Simulation summary

Within SevenNet-l3i5 (machine-learned potential), Ta₂AuAl (space group I4/mmm, no. 139) is found to have a min. optical phonon freq. at Γ (imag. as negative) of 93.22 1/cm.
Within PBEsol, Na₂ZnO₂ (space group R3̄m, no. 166) (fixed Na₂NiO₂ cell) is found to have a mean density of states in a window of roughly ±0.2 eV centred on E_F of 0.596 states/eV per atom.
Mg3Zn4S7 (space group R3m) was studied in HSE06, where its ΔE_f equals -1.22 eV per atom.
Within HSE06, Sc₆CoO₁₂ (space group R3̄, no. 148) (remark: doubtful: the run may have ended in a false, metastable or unconverged electronic or spin state) is found to have a computed band-gap energy of 0.00 eV.
Rb₂Cu₂HfS₄ (space group C222, no. 21) was studied in HSE06, where its computed E_g (direct) equals 3.534 eV.
TaMnIrAl (space group F4̄3m, no. 216) was studied in r2SCAN50, where its computed band-gap energy equals 3.54 eV.
Within PBEsol+D3, defect chalcopyrite mercury thiogallate (space group I4̄, no. 82) is found to have a computed E_g (direct) of 1.650 eV. As measured, HgGa2S4 (I-4) has a smallest direct gap of 2.84 eV (thiogallate, 300 K, optical).
CoRh₂Pt (space group I4̄m2, no. 119) was studied in PBEsol, where its min. optical phonon freq. at Γ (imag. as negative) equals 153.9 1/cm.
CsTlSe (space group P4/nmm, no. 129) was studied in PBEsol (remark: without LO-TO splitting), where its highest Γ-point phonon frequency equals 109 1/cm.
Within LDA+SOC, In₂PtAg (space group P4/mmm, no. 123) is found to have a mean density of states in a window of roughly ±0.2 eV centred on E_F of 0.309 states/eV per atom.
Within r2SCAN, HfPt2O6 (space group P-31m) is found to have a computed E_g (direct) of 2.094 eV.
Within r2SCAN, Al₃PSb₂ (space group I4̄m2, no. 119) (-4.5% equibiaxial strain in (001)) is found to have an energy difference ΔE with respect to the unstrained lattice of 37.28 meV atom⁻¹ and an average in-plane normal stress (+ tensile, − compressive) of -5.329 GPa.
Within SevenNet-l3i5 (machine-learned potential), Mg₂Hg₄Se₅S (space group Cm, no. 8) (+1.5% equibiaxial strain in (100)) is found to have a cell volume per atom of 29.3 Å^3/atom.
body-centered cubic vanadium (-1.5% [111] uniaxial strain) was studied in r2SCAN, where its cell volume per atom equals 13.2 Å^3/atom. As measured, unstrained V (Im-3m) has a volume of 13.83 Å³/atom (298 K, diffraction).
Sr2HfPtO6 (space group C2/m) (-1.5% biaxial strain in the (001) plane) was studied in PBEsol, where its computed band-gap energy equals 1.81 eV.
BaSrCa2O4 (space group Cmmm) was studied in MACE-MPA-0 (machine-learned potential), where its bulk modulus B_0 equals 86 GPa.
SiRu₂O₆ (space group P3̄1m, no. 162) was studied in PBEsol+DMFT, where its highest long-lived on-site d-electron moment in the paramagnetic (PM) phase equals 0.570 μB, its instantaneous d-shell moment (maximum over sites) equals 1.651 μB and its quasiparticle mass renormalization equals 1.558.
LaAgTe (space group P4/nmm, no. 129) (-1.5% [100] uniaxial strain) was studied in PET-MAD-S 1.6 (machine-learned potential), where its cell volume per atom equals 30.0 Å^3/atom.
Within LDA, CuTe (copper monotelluride) (space group P4₂/mnm, no. 136) is found to have a mean density of states in a window of roughly ±0.2 eV centred on E_F of 0.838 states/eV per atom.
Within r2SCAN, Zr₄C₃N (space group Pm3̄m, no. 221) is found to have a cell volume per atom of 12.8 Å^3/atom.
SnPtSSe₃ (space group P3m1, no. 156) was studied in HSE06+D3(BJ), where its ΔE_f equals -0.48 eV per atom.
Within PBEsol, HfRu2Ga (space group P4/mmm) is found to have a Debye temperature derived from elastic moduli of 367.9 K.
NaMgCuSe₂ (space group P2/c, no. 13) was studied in MACE-MPA-0 (machine-learned potential), where its bulk modulus B_0 equals 18 GPa.
Sn₂ZrF₈ (space group C2/m, no. 12) was studied in vdW-DF3-opt1, where its cell volume per atom equals 16.7 Å^3/atom.